First-principles data

When β-ruthenium tetraphosphide is calculated with HSEsol, the computed Eg^dir is 2.15 eV. Measurements on it find a band gap of 0.64 eV (h, triclinic, powder, 400 to 550 K, thermal gap, twice the resistivity activation energy, resistivity vs temperature).

When PbCu2O2 (C2/c, #15) is calculated with r²SCANh, the computed Eg^dir is 1.67 eV. When it is measured, the band gap is 1.7 eV (powder, optical measurement).

When trirutile cobalt tantalate is calculated with HSE06+D3 (remark: D3 may have made this false), the computed Eg^dir is 3.96 eV. Experimentally, it has an optical gap of 3.22 eV (taking the gap as direct, at an unstated temperature, by diffuse reflectance, on a powder).

When lithium thiogallate (Pna21, #33) is calculated with HSEsol, the computed Eg^dir is 4.26 eV. When LiGaS2 (Pna21) is measured, the band gap is 4.15 eV.

We ran r²SCANh on NaInTe2 (I4/mcm, #140) and found that its computed Eg^dir is 1.69 eV.

We ran r²SCAN on gadolinium orthoferrite (Pnma, #62) and found that its computed Eg^dir is 1.67 eV. Experiment gives it a band gap of 2.21 eV (powder, UV-vis absorption).

We ran G0W0@r²SCAN, plus r²SCAN's shift by spin-orbit coupling on vacancy-ordered double perovskite cesium tellurium iodide (on the r2SCAN+rVV10 structure) and found that its computed Eg^dir is 2.46 eV.

When SrSeO4 (P21/c) (on the r2SCAN structure) is calculated with LC-ωPBE, the computed Eg^dir is 11.72 eV.

When ferroelectric LiTaO3 (R3c) (on the r2SCAN structure) is calculated with DD-RSH-CAM with spin-orbit coupling, the computed Eg^dir is 6.50 eV. Experimentally, LiTaO3 (R3c) has a smallest direct gap of 4.9 eV (298 K).

We ran HSE on ordered Ba0.6Sr0.4TiO3 (C2/m, #12) and found that its computed Eg^dir is 3.41 eV. Experiment gives Ba0.6Sr0.4TiO3 (alloy, Pm-3m) a smallest direct gap of 3.55 eV (film, optical transmission).

We ran B3LYP on Ag7PbP3S12 (P21/c, #14) (remark: it relaxed far from the starting structure) and found that its computed Eg^dir is 3.08 eV.

When indium(III) chloride (C2/m, #12) is calculated with LAK, the computed Eg^dir is 4.23 eV.

When marcasite-type osmium diphosphide is calculated with HSE06, corrected for spin-orbit coupling, the computed Eg^dir is 1.74 eV.

We ran PBE0 on KYbSiS4 (P21) (on the r2SCAN structure) and found that its computed Eg^dir is 2.82 eV.

We ran revPBE on barium titanium germanate (Cmm2, #35) and found that its computed Eg^dir is 3.85 eV.

We ran HSE06, corrected for spin-orbit coupling on silver tungstate (Pnn2, #34) and found that its computed Eg^dir is 3.32 eV. Experimentally, it has an optical gap of 3.22 eV (at an unstated temperature, on a commercial sample).